PdPt3O2Cl4 [C2/m] by HSE06 -> mean atomic volume 20.7 Å3/atom
FeBi2F8 [C2/m] by PET-OMat-S (machine-learned potential) -> mean atomic volume 15.2 Å3/atom
Sc2GeO5 [I41/amd] by rigid-ion Morse (force field) -> mean atomic volume 13.2 Å3/atom [measured: Sc2GeO5 (C2/c): volume 12.69 Å³/atom (diffraction)]
C15b HfNi5 by HSE06 -> mean atomic volume 12.3 Å3/atom
Sn2HgSeTe2 [C2] by r2SCAN -> mean atomic volume 29.6 Å3/atom
Pt4Ag [C2/m] by PET-OMat-S (machine-learned potential) -> mean atomic volume 15.9 Å3/atom
Ta5Nb3Si6 [Amm2] by SevenNet-l3i5 (machine-learned potential) -> mean atomic volume 16.0 Å3/atom
Y3Lu3Ru4Ni2 [I4/mmm] by r2SCAN -> mean atomic volume 18.7 Å3/atom
MnNi3Ga2 [P-3m1] by r2SCAN -> mean atomic volume 12.0 Å3/atom
vanadium monosulfide (VS) [P-6m2] by PBEsol -> mean atomic volume 12.7 Å3/atom [measured: VS (P63/mmc): volume 14.21 Å³/atom (diffraction)]
In2GaN3 [P-3m1] by r2SCAN -> mean atomic volume 11.6 Å3/atom
MnAu6Ag2 [C2/m] by HSE06 -> mean atomic volume 17.4 Å3/atom
Sc2ZrNiCu2Al3 [Amm2] by PET-OMat-S (machine-learned potential) -> mean atomic volume 16.5 Å3/atom
NdPdPb2 [Cmcm] by PET-OMat-S (machine-learned potential) -> mean atomic volume 27.2 Å3/atom
SrMg6AlIn [P4mm] by WC -> mean atomic volume 24.7 Å3/atom
MgYAgAu [I4/mmm] by LDA -> mean atomic volume 19.5 Å3/atom
Ag2Ga2SSe3 [C2] by HSE06 -> mean atomic volume 24.2 Å3/atom
niobium sesquioxide (Nb2O3) [R-3] by r2SCAN -> mean atomic volume 13.7 Å3/atom
β-strontium cyanamide by PBEsol -> mean atomic volume 16.9 Å3/atom [measured: volume 17.12 Å³/atom (293 K, diffraction)]
MnCo [Pmma] by MEAM (force field) -> mean atomic volume 11.4 Å3/atom
scheelite-type calcium molybdate by LDA -> mean atomic volume 12.3 Å3/atom [measured: volume 12.98 Å³/atom (diffraction)]
Zr3NbC2N2 [P-6m2] by PET-OMat-S (machine-learned potential) -> mean atomic volume 12.2 Å3/atom
MgSbTe2Br [C2/m] by HSE06 -> mean atomic volume 32.2 Å3/atom
MoTlO4 [Cmmm] by PBEsol -> mean atomic volume 12.9 Å3/atom
YTi2Co3 [P4/mmm] by r2SCAN -> mean atomic volume 14.5 Å3/atom
ScPtCu [I4mm] by r2SCAN -> mean atomic volume 16.0 Å3/atom
La3Pt4Ge2 [C2/m] by PBEsol -> mean atomic volume 22.1 Å3/atom
Au6In3Sb2 [P21/c] by PET-OMat-S (machine-learned potential) -> mean atomic volume 22.7 Å3/atom
Ir12Ni3Ru [Immm] by PBEsol -> mean atomic volume 13.4 Å3/atom
TaTi2WMo2 [P4/mmm] by EAM (force field) -> mean atomic volume 16.5 Å3/atom
hafnium disilicide (HfSi2) [P6222] by PET-OMAD-S (machine-learned potential) -> mean atomic volume 15.8 Å3/atom [measured: HfSi2 (Cmcm): volume 16.23 Å³/atom (diffraction)]
WMoS3Se [Pmc21] by r2SCAN+D3(BJ) -> mean atomic volume 18.6 Å3/atom